Cu2AuGaSe4 (I-42m) by TASK -> computed energy band gap 0.00 eV
TaNbS (P2_1/m), 2/2 SL by rev-vdW-DF2 -> computed energy band gap 0.00 eV
AgIn3SbAsSe2 (Pmm2), 1/1 SL by DFT-LDA -> computed energy band gap 0.00 eV
SrH2S2, sheet, two layers, parallel, H over Sr by HSE06+D3 -> computed energy band gap 4.86 eV
Pd2AlCu (Pmma), 4 + 4 superlattice by HSE06 hybrid DFT -> computed energy band gap 0.00 eV
MnCo3Ga4 (P4/mmm) by PBEsol+DMFT -> computed energy band gap 0.00 eV
PbZnSe2, 2D form, bilayer, one layer rotated by 180°, Se at the hollow site by DFT-LDA -> computed energy band gap 0.00 eV
cubic antiperovskite Sr3SiO (Pm-3m) by r2SCAN+rVV10 (remark: doubtful: the gap is so narrow that the bands may be crossed or inverted) -> computed energy band gap 0.05 eV; vs experimental value: Sr3SiO (Pnma): band gap = 0.84 eV (powder, diffuse reflectance)
CsKCeI5Br (Cm), 2/2 SL by r2SCAN meta-GGA -> computed energy band gap 0.79 eV
cubic LaAlO3 (Pm-3m) by TASK -> computed energy band gap 4.86 eV; vs experimental value: LaAlO3 (rhombohedral perovskite, R-3c): band gap = 5.5 eV (single crystal, 300 K, VUV optical absorption)
ordered GeSe0.5Te0.5, 2D form, bilayer, twist angle 180°, Se above subsurface Ge by HSEsol -> computed energy band gap 0.00 eV
Zn4Ga2MgAl (C2/m), 2/2 SL by r2SCAN meta-GGA -> computed energy band gap 0.00 eV
YSiGe (P6/mmm), 1/1 SL by DFT-LDA -> computed energy band gap 0.00 eV
TiPdNiAl (F-43m) by DFT (PBEsol) -> computed energy band gap 0.00 eV
Cu3AsSe4 (P-43m) by r2SCAN+D4 -> computed energy band gap 0.00 eV; vs experimental value: Cu3AsSe4 (I-42m): band gap = 0.88 eV (298 K)
RbTlF2 (Amm2), 1/1 SL by HSE06 hybrid DFT -> computed energy band gap 3.98 eV
Hf2Ta2WRu (Pmm2), 2/2 SL by DFT (PBEsol) -> computed energy band gap 0.00 eV
CsBaSb (P4/nmm) by DFT (PBEsol) -> computed energy band gap 1.01 eV
LuScNAs (P2/m), 1/1 SL by HSE06 hybrid DFT -> computed energy band gap 0.00 eV
AlGaSe3 (Pmm2), 1/1 SL by HSE06 hybrid DFT -> computed energy band gap 1.87 eV
LaCoSiP (P4/nmm) by BLYP -> computed energy band gap 0.00 eV
CuPN2 (I-42d) by HSE06 hybrid DFT -> computed energy band gap 3.36 eV
Sc2Ni8ZnAu (P-4m2), 2/2 SL by WC -> computed energy band gap 0.00 eV
MoAs2 (Cmc21) by DFT-LDA -> computed energy band gap 0.00 eV; vs experimental value: MoAs2 (C2/m): band gap = 0 eV (a metal, no gap)